r²SCAN+D3(BJ)-ATM run on C₆H₁₄N₂ (No. 14), (001) in-plane biaxial strain of +1.5% finished: volume = 7.8 Å³/atom [measured: unstrained C6H14N2 (P21/c): volume = 8.18 Å³/atom (220 K, diffraction)]
PBEsol+D3(BJ) run on C₁₀H₈BI₂N₂ (No. 2) (remark: doubtful: it includes the strain energy of another functional's geometry) finished: formation energy = -0.12 eV/atom